First-principles data

Calculations on RbAgCaH4 (I4mm) with BLYP yield a hole conductivity effective mass (directional harmonic mean) of 1.520 m_0.
Calculations on Mg4Al (#71) with r2SCAN yield an a of 3.123 angstrom, a b-axis lattice constant of 4.318 angstrom, a c-axis lattice parameter of 15.57 angstrom, a mass density of 1.964 g/cm³ and a mean NN distance of 3.029 angstrom.
Calculations on LaPtSi (I41md) with PET-OMat-S (machine-learned potential) (remark: without LO-TO splitting) yield a highest phonon wavenumber at q = 0 (without LO–TO splitting) of 314 cm⁻¹.
With mBEEF, we obtain for KNaTl2Br4 (#10) a ΔHf of -1.47 eV per atom.
With r2SCAN, we obtain for MoN (P63/mmc) (at 6 GPa) an average volume per atom of 9.8 Å³ per atom. When MoN (P63mc) at ambient pressure is measured, the volume is 10.01 Å³/atom (diffraction).
Calculations on CdS (#186) (10 GPa) with r2SCAN (remark: without LO-TO splitting) yield a highest phonon wavenumber at q = 0 (without LO–TO splitting) of 352 cm⁻¹. Experiment gives CdS (F-43m) a highest zone-centre phonon of 246 cm⁻¹ (film, 4.1 nm, 100 K, in situ resonant Raman).
Calculations on GaPSiTe (P3m1) with rev-vdW-DF2 yield a bulk modulus of 30 GPa.
With BLYP, we obtain for Pb2CdSnTe4 (#160) (remark: doubtful: it relaxed to a cell whose proportions differ from the given one's by over 8%) a ΔHf of -0.38 eV per atom.
With LDA, we obtain for HfRhNiCu (Pmmm) (-1.6% biaxial strain in the (001) plane) a density of states N(E) averaged over approximately EF ± 0.2 eV of 0.235 states/eV per atom, a mean magnitude of the group velocity on the Fermi surface of 3.283 10⁵ m/s, an elastic strain energy of 7.072 meV atom⁻¹ and a mean in-plane stress (negative in compression) of -5.529 GPa.
With HSE06, we obtain for B2NP (#115) (under biaxial strain of +3% in the (110) plane, other dimensions fixed) a theoretical energy band gap of 2.00 eV.
With AM05, we obtain for CsAgSnCl6 (P312) an electron effective mass m* of 1.16 m_0.
Calculations on Nb2AgC (#166) with LDA yield a density of states N(E) averaged over approximately EF ± 0.2 eV of 0.487 states/eV per atom and a mean magnitude of the group velocity on the Fermi surface of 4.545 10⁵ m/s.